Simulation summary

Crystal & Symmetry & Case & Functional & Remark & Result & experiment \\
\hline
Sr5CaSe6 & No. 189 & - & r2SCAN & - & volume 30 Å³ per atom & - \\
Ba2SrInO & No. 123 & - & AM05 & - & density of states within about 0.4 eV of the Fermi level 0.654 states/eV per atom & - \\
(11-20)-oriented Hf2NiCu3Al2 surface & No. 156 & film thickness 6.2 Å & PBEsol & - & work function 4.6 eV & - \\
(110)-oriented HfZr2CN2 surface & No. 139 & film thickness 11.4 Å & HSE06 & - & work function 2.3 eV & - \\
(110)-oriented CrFeCoGa surface & No. 216 & film thickness 6.0 Å & vdW-DF & doubtful & density of states within about 0.2 eV of the Fermi level 1.129 states/eV per atom; spin polarisation near the Fermi level 15.68 %; largest spin moment on one atom 1.567 μB & - \\
Pt2NiCuAl6 & No. 156 & Zn_{Al} (next to 3 Cu and 3 Pt), 1/24 substitution & optB88-vdW & doubtful: it includes the strain energy of another functional's geometry & substitution energy 0.5 eV & - \\
Sc2Ir6B & No. 225 & - & r2SCAN+SOC & - & calculated band gap 0.0 eV & - \\
(110)-oriented NbW4 surface & No. 12 & film thickness 8.5 Å & r2SCAN & - & density of states within about 0.2 eV of the Fermi level 0.745 states/eV per atom & - \\
(110)-oriented AuSnInSe3 surface & No. 63 & film thickness 11.5 Å & r2SCAN+D3(BJ)-ATM & - & electron affinity 4.7 eV & - \\
PdPt3Ni6 & No. 6 & - & PBEsol & - & density of states within about 0.4 eV of the Fermi level 1.482 states/eV per atom; spin polarisation near the Fermi level -49.05 %; largest spin moment on one atom 0.771 μB; energy of mixing from Pt2Ni3 and Pd2Ni3 in the Pm structure -12.83 meV/atom & - \\
Au4In2SnSb & No. 139 & - & MACE-MPA-0 (machine-learned potential) & - & volume 24 Å³ per atom & - \\
ordered CsK0.5Rb0.5Te3 & No. 8 & - & r2SCAN & - & volume 44 Å³ per atom & - \\
(101)-oriented La3Cr2N6 surface & No. 139 & film thickness 11.2 Å & PBEsol & - & work function 3.5 eV & - \\
Sc2ZrAlC & No. 123 & neutral V_{Sc}, 30-site supercell & r2SCAN & - & density of states within about 0.4 eV of the Fermi level 0.358 states/eV per atom & - \\
(100)-oriented IrAl3 surface & No. 136 & film thickness 9.8 Å & r2SCAN & - & work function 4.5 eV & - \\
Y4Ni3RuGa & No. 8 & - & HSE06 & doubtful: it includes the strain energy of another functional's geometry & formation energy -0.5 eV per atom & - \\
TiMnCoGe & F-43m & Sb substituting for Ge, 1 in 8 & PBEsol & - & calculated gap between filled and empty levels 0.000 eV & - \\
(110)-oriented MgPb4Se5 surface & No. 12 & film thickness 12.0 Å & r2SCAN+rVV10+SOC & doubtful: it includes the strain energy of another functional's geometry & surface energy 0.5 J/m² & - \\
(001)-oriented LiO2 surface & No. 61 & film thickness 3.7 Å & HSE06 & - & surface energy 0.3 J/m² & - \\
Ti2NbMoSe8 & No. 1 & Sb_{Se} (site 1 of 4), 1/32 substitution & rVV10 & - & lattice constant a 3.472 Å; lattice constant b 6.031 Å; lattice constant c 13.59 Å; mean distance from the doped site to its 3 nearest neighbours 2.805 Å; change in volume per atom 1.664 % & - \\
(10-10)-oriented C14 Laves phase TiCr2 surface & - & film thickness 8.4 Å & r2SCAN+rVV10 & - & surface energy 3.3 J/m² & - \\
TiBr2I & No. 40 & - & LDA & - & density of states within about 0.4 eV of the Fermi level 1.228 states/eV per atom; largest spin moment on one atom 0.001 μB & - \\
Mg2CeSi2 & No. 123 & - & SevenNet-0 (machine-learned potential) & - & volume 21 Å³ per atom & volume = 20.83 Å³/atom (diffraction) \\
HgC4N2H4Br2 & No. 12 & neutral V_{N}, 26-site supercell & r2SCAN+D3(BJ) & - & mean outward shift of the defect site's first shell of neighbours -0.444 Å; largest shift of a host atom 0.797 Å & - \\